Computed values

When the (110) surface plane of MnCoGa (space group I4mm, No. 107) (slab thickness = 4.2 Å) is calculated with HSE06 (remark: doubtful: it includes the strain energy of another functional's geometry), the surface energy σ is 1.33 J m⁻².

We ran r2SCAN+rVV10 on V_Ag× in Pd₆AgSb (space group P4/mmm, No. 123) (32-atom supercell) and found that its near-Fermi-level density of states (DOS, window half-width ≈ 0.4 eV) is 0.788 states/eV per atom.

We ran revTPSS on the (001) surface of scheelite-type CaMoO4 (space group I41/a) (11.3 Å film) and found that its calculated band gap is 3.47 eV. In the lab, bulk CaMoO4 (I41/a) shows a band gap of 3.87 eV (powder, optical band gap).

We ran HSE06 on a neutral Ca vacancy in CaPdO3 (space group Cmcm) (30-atom cell) (remark: doubtful: the moment doesn't fit the electron count, so bands are partly filled on this k-mesh) and found that its calculated largest gap near EF is 0.912 eV, its calculated HOMO-LUMO energy gap ΔEHL is 0.000 eV, its total magnetization of the cell is 1 μB and its maximum spin magnetic moment on a single atom is 0.417 μB.

We ran PBEsol on Br substituting for Se (site 3 of 4) in W2RuSe4 (space group P-1) (1 in 16) and found that its calculated largest gap near EF is 0.352 eV and its calculated HOMO-LUMO energy gap ΔEHL is 0.000 eV.

When layered perovskite potassium tetrafluoronickelate(II) is calculated with r²SCAN (remark: not the ground state), the formation energy per atom is -2.73 eV atom⁻¹.

When potassium hydrogen sulfide (space group Pmc2₁, No. 26) is calculated with GW (G₀W₀@HSE06), the calculated band gap is 5.99 eV.

When the (112̄0) surface plane of Ga₃AlPAs₃ (space group P3m1, No. 156) (slab thickness = 7.9 Å) is calculated with PBEsol, the calculated smallest direct gap is 1.644 eV.

We ran r2SCAN+rVV10 on the (110) surface plane of MgRuCoSi (space group F4̄3m, No. 216) (slab thickness = 6.2 Å) and found that its work function is 4.32 eV.

We ran LDA on Ni substituting for Pt in Ir3Pt (space group P4/mmm) (1 in 8) and found that its near-Fermi-level density of states (DOS, window half-width ≈ 0.4 eV) is 1.093 states/eV per atom.

We ran LDA on Ba3PbMg2F12 (space group Amm2) and found that its calculated band gap is 5.48 eV.

We ran PBEsol on CsRb2Ag3As2 (space group R-3m) (remark: doubtful) and found that its ⟨ε∞⟩ is 7.809 and its directionally averaged long-wavelength refractive index is 2.795.